{"compound": "Cs2NaAlF6", "space_group": "Fm-3m", "method": "r²SCAN", "volume [Å³/atom]": 15.9, "experimental value": "Cs2NaAlF6 (R-3m): volume 16.46 Å³/atom (diffraction)"}
{"compound": "PtPbBi", "space_group": "P213, no. 198", "method": "r²SCAN", "volume [Å³/atom]": 25.9}
{"compound": "HgO", "space_group": "C2/c, no. 15", "method": "r²SCAN+D4", "density [g/cm³]": 10.67, "experimental value": "HgO (montroydite, Pnma): density 11.21 g/cm³ (298 K, X-ray density)"}
{"compound": "RbFe2Se3", "space_group": "Cmcm, no. 63", "method": "r²SCAN", "net magnetic moment [μB/atom]": 0.00}
{"compound": "alpha-Zr", "space_group": "P63/mmc", "method": "r²SCAN", "shear modulus [GPa]": 41, "Young's modulus [GPa]": 108, "experimental value": "shear modulus 36 GPa (hcp, polycrystal, commercially pure grade 702, may contain Hf), Young's modulus 94.5 GPa"}
{"compound": "KCu2ClF5", "space_group": "Ima2, no. 46", "method": "r²SCAN+rVV10", "largest atomic moment [μB]": 0.97, "magnetisation [T]": 0.00, "size of the spin polarisation at Fermi level [%]": 32, "lead of parallel spins over the best other order [meV per magnetic atom]": -49.4}
{"compound": "Dion–Jacobson RbSr2Ta3O10", "method": "r²SCAN", "formation energy [eV/atom]": -3.18}
{"compound": "w-AlN", "method": "GGA-PBE", "density [g/cm³]": 3.20, "energy above competing phases [meV/atom]": -1369, "cohesive energy [eV/atom]": 5.73, "experimental value": "density 3.255 g/cm³ (ceramic, 98-99.8% purity), cohesive energy 5.835 eV per atom (wurtzite)"}
{"compound": "Ag2P2O7", "space_group": "C2/m, no. 12", "method": "r²SCAN", "formation energy [eV/atom]": -1.50}
{"compound": "Mg3TeSe2", "space_group": "R3m, no. 160", "method": "HSEsol", "net magnetic moment [μB/atom]": 0.00}
{"compound": "TlCrS2", "space_group": "R-3m, no. 166", "method": "r²SCAN", "density [g/cm³]": 6.41, "cohesive energy [eV/atom]": 3.70, "states at Fermi level [per eV per atom]": 0.02}
{"compound": "Tl2Ti(BO3)2", "space_group": "R-3, no. 148", "method": "r²SCAN+rVV10", "theoretical band gap [eV]": 2.35}